With DFT-LDA, we obtain for Sn3GeO4 [Cm] a cell volume per atom of 16.1 A^3/atom.
With DFT (PBE), we obtain for Mn6AuGaC2 [P4/mmm] (-0.5% biaxial strain in the (100) plane) a cell volume per atom of 11.8 A^3/atom.
With SevenNet-0 (machine-learned potential), we obtain for cubic Y2O3 a cell volume per atom of 15.3 A^3/atom. As measured, it has a volume of 14.81 Å³/atom (diffraction).
Calculations on Ti2CN [C2/m, no. 12] with DFT (PBEsol) yield a cell volume per atom of 9.6 A^3/atom.
With DFT (PBEsol), we obtain for CoPd [P3m1, no. 156] ([1-100] axis strained uniaxially by +1.5%) a cell volume per atom of 12.8 A^3/atom.
With DFT (PBEsol), we obtain for HfZrFeAl [F-43m, no. 216] a cell volume per atom of 16.4 A^3/atom.
Calculations on SrCd2S3 [Cmmm] with WC yield a cell volume per atom of 25.3 A^3/atom.
With MACE-MPA-0+D3(BJ) (machine-learned potential), we obtain for Zn2SnSiO6 [R3] (+3% biaxial strain in the (0001) plane) a cell volume per atom of 10.8 A^3/atom.